{"compound": "LuNi3B2", "space_group": "Cmmm, orthorhombic", "method": "r²SCAN", "bulk modulus [GPa]": 210}
{"compound": "Ti2Ge", "space_group": "P4/nmm, tetragonal", "method": "r²SCAN", "bulk modulus [GPa]": 130}
{"compound": "BiMgTe", "space_group": "R-3m", "method": "r²SCAN", "bulk modulus [GPa]": 18}
{"compound": "Ga2GeO5", "space_group": "P2/m, monoclinic", "method": "r²SCAN", "bulk modulus [GPa]": 127}
{"compound": "MgPt3O6", "space_group": "Cmmm, orthorhombic", "method": "r²SCAN", "bulk modulus [GPa]": 211}
{"compound": "TlCa5Co2(SeO3)8", "space_group": "C2, monoclinic", "method": "r2SCAN+U", "bulk modulus [GPa]": 51}
{"compound": "ScZr23N32", "space_group": "Pm", "method": "r²SCAN", "bulk modulus [GPa]": 205}
{"compound": "β-carborundum", "method": "r2SCAN+rVV10", "bulk modulus [GPa]": 229, "observed": "bulk modulus = 237 GPa (3C zinc blende, powder XRD in diamond anvil cell)"}